Calculated properties

rhombohedral CdInPSe (R3m) was studied in PET-OMAD-S (machine-learned potential), where its volume equals 26.7 Å³ per atom.
Within GGA-PBEsol, KRhTe2 (P-3m1) is found to have a volume of 27.5 Å³ per atom.
Ta3In (Pm-3n) was studied in r2SCAN meta-GGA, where its volume equals 18.7 Å³ per atom.
cubic Rb2AgInF6 (Fm-3m) was studied in r2SCAN meta-GGA, where its volume equals 17.7 Å³ per atom.
hexagonal cadmium nitride (P6_3/mmc) was studied in r²SCAN+D3(BJ), where its volume equals 16.1 Å³ per atom.
TlCu3O2 (P2) (at 10 GPa) was studied in GGA-PBEsol, where its volume equals 12.7 Å³ per atom.
Within PET-OMat-S (machine-learned potential), cubic AgNi (Pm-3m) is found to have a volume of 14.1 Å³ per atom.
rhombohedral Cd5STe4 (R3m) (-0.8% uniaxial strain along [1-100]) was studied in Stillinger-Weber (force field), where its volume equals 31.9 Å³ per atom.
Within HSE06 hybrid DFT, tetragonal In3SbSe2 (I4/mmm) (+2.4% uniaxial strain along [110]) is found to have a volume of 26.5 Å³ per atom.
monoclinic InSeS (P2_1/c) was studied in r2SCAN meta-GGA, where its volume equals 26.6 Å³ per atom.
Within HSE06+D3(BJ), SnSTe (P63mc) (+2% uniaxial strain along [1-100]) is found to have a volume of 25.4 Å³ per atom.
When PbO (Pbcm) is measured, the volume is 19.30 Å³/atom (diffraction). Within DFT-LDA, beta-plumbous oxide (Pbcm) is found to have a volume of 18.1 Å³ per atom.
Within r2SCAN meta-GGA, tetragonal Ti2V2GeSi (P4mm) is found to have a volume of 14.7 Å³ per atom.
As measured, unstrained GeO2 (P42/mnm) has a volume of 9.26 Å³/atom (diffraction). Within r2SCAN meta-GGA, α-cristobalite GeO2 (P41212) (-1% biaxial strain in the (100) plane) is found to have a volume of 14.5 Å³ per atom.
BiP3S2Te4 (R3m) was studied in rVV10, where its volume equals 25.9 Å³ per atom.
Within PET-OMat-S (machine-learned potential), rhombohedral SrAg4P2 (R-3m) is found to have a volume of 20.1 Å³ per atom.
Within HISS, monoclinic BaZnIn (C2/m) is found to have a volume of 30.1 Å³ per atom.
Within GFN1-xTB (tight binding), Ge3C4 (R3m) is found to have a volume of 12.1 Å³ per atom.
trigonal Al2PAs (P3m1) (+2.4% biaxial strain in the (0001) plane) was studied in r2SCAN meta-GGA, where its volume equals 22.5 Å³ per atom.
Within HSE06 hybrid DFT, hexagonal Hf4InPC2 (P-6m2) is found to have a volume of 16.4 Å³ per atom.
rhombohedral Ga5PN2Sb2 (R3m) was studied in PET-OMAD-S (machine-learned potential), where its volume equals 19.3 Å³ per atom.
Within r2SCAN meta-GGA, AlCo6P4 (P-6m2) is found to have a volume of 11.0 Å³ per atom.
Experimentally, unstrained RuB2 (Pmmn) has a volume of 8.97 Å³/atom (diffraction). RuB2 (Pmmn) (+0.5% biaxial strain in the (010) plane) was studied in GGA-PBEsol, where its volume equals 8.9 Å³ per atom.
monoclinic ScGaAl2N4 (Pm) (-0.5% biaxial strain in the (100) plane) was studied in PET-OMat-S (machine-learned potential), where its volume equals 11.8 Å³ per atom.
Within PET-OMat-S+D3(BJ) (machine-learned potential), trigonal InAl5AsSb5 (P3m1) (at 3 GPa) is found to have a volume of 27.6 Å³ per atom.
Within r2SCAN meta-GGA, cubic TaNbWMo (F-43m) is found to have a volume of 16.8 Å³ per atom.
Within HSE06 hybrid DFT, tetragonal ScPtPd2 (P4/mmm) is found to have a volume of 15.7 Å³ per atom.
When unstrained Au3Cu (Pm-3m) is measured, the volume is 17.07 Å³/atom (diffraction). cubic Au3Cu (Pm-3m) (-2% biaxial strain in the (110) plane) was studied in mBEEF, where its volume equals 15.5 Å³ per atom.
Within r2SCAN meta-GGA, monoclinic Ti2Ta2C3 (C2/m) is found to have a volume of 12.0 Å³ per atom.
cubic Cs2RbRhCl6 (Fm-3m) was studied in DFT-LDA, where its volume equals 28.7 Å³ per atom.
cubic MgYPdRh (F-43m) was studied in GGA-PBEsol, where its volume equals 17.7 Å³ per atom.
Within MACE-MPA-0 (machine-learned potential), cubic TiCoPtCu (F-43m) is found to have a volume of 13.4 Å³ per atom.